{"formula": "Os7Yb4Ge6", "sg": "Im-3m", "case": "neutral vacant Ge site, 34 atoms per supercell", "xc": "DFT (r2SCAN)", "remark": "doubtful", "electronic DOS in a window of about ±0.4 eV centered on the Fermi energy [states/eV per atom]": 1.882}
{"formula": "WTiZr3Si3", "sg": "P-6c2", "xc": "AM05", "electronic DOS in a window of about ±0.4 eV centered on the Fermi energy [states/eV per atom]": 0.616}
{"formula": "ferroelectric LiNbO3", "sg": "R3c", "case": "Al substituting for Li, 1 in 8", "xc": "hybrid DFT (HSE06)", "remark": "doubtful: the moment doesn't fit the electron count, so bands are partly filled on this k-mesh", "calculated largest energy gap near the Fermi level [eV]": 4.410, "calculated energy gap between occupied and unoccupied states [eV]": 0.000, "total spin moment m_s of the cell [μB]": 0.750, "maximum atom-resolved spin moment [μB]": 0.148, "experiment": "undoped LiNbO3 (R3c): optical gap = 3.8 eV (single crystal, approximate, absorption edge at 330 nm)"}
{"formula": "C15 Cr2Nb", "sg": "Fd-3m", "case": "Sn substitutional on Nb, 1 out of 8", "xc": "DFT-PBEsol", "ΔE_sub [eV]": 0.03}
{"formula": "matlockite-type BaFI", "case": "S substitutional on F, 1 out of 8", "xc": "HSEsol", "calculated largest energy gap near the Fermi level [eV]": 3.175, "calculated energy gap between occupied and unoccupied states [eV]": 0.746, "total spin moment m_s of the cell [μB]": 1, "maximum atom-resolved spin moment [μB]": 0.406}
{"formula": "dititanium carbide (Ti2C)", "sg": "I41/amd", "xc": "MGGAC", "electronic DOS in a window of about ±0.4 eV centered on the Fermi energy [states/eV per atom]": 0.489}
{"formula": "LT-zirconium molybdate", "xc": "DFT-PBEsol", "volume per atom [Å3/atom]": 18.0, "experiment": "volume = 17.87 Å³/atom (diffraction)"}
{"formula": "(001) SnMnCs2Te4 surface", "sg": "Fddd", "case": "d_slab = 19.0 Å", "xc": "HISS", "calculated band gap E_g [eV]": 1.80}
{"formula": "(100) GaRhLa surface", "sg": "P4/nmm", "case": "d_slab = 4.3 Å", "xc": "HSE12s", "work function [eV]": 3.34}
{"formula": "YbSb2O4Cl", "sg": "P4/mmm", "xc": "DFT-PBEsol", "electronic DOS in a window of about ±0.4 eV centered on the Fermi energy [states/eV per atom]": 0.364}
{"formula": "ZnPdSrGe2", "sg": "I-4m2", "case": "neutral He interstitial, 25 atoms per supercell, pure elements as reference", "xc": "SevenNet-l3i5 (machine-learned potential)", "formation energy E_f [eV]": 0.49}
{"formula": "Ga2Cu3NiHf2", "sg": "P3m1", "xc": "r2SCAN+rVV10", "formation enthalpy [eV per atom]": -0.41}
{"formula": "(101) Ga10PdSr2 surface", "sg": "I4/mmm", "case": "d_slab = 8.6 Å", "xc": "vdW-DF2", "electronic DOS in a window of about ±0.2 eV centered on the Fermi energy [states/eV per atom]": 0.449}
{"formula": "Au4Ag4Li3", "sg": "Cm", "xc": "PET-OMAD-S (machine-learned potential)", "formation enthalpy [eV per atom]": -0.27}
{"formula": "AlB2P2As", "sg": "Cmc21", "case": "neutral vacant As site, 72 atoms per supercell", "xc": "SCAN+rVV10", "calculated energy gap between occupied and unoccupied states [eV]": 0.000}
{"formula": "TiTa5NiPt", "sg": "Pmm2", "xc": "EAM (force field)", "bulk modulus B_0 [GPa]": 145}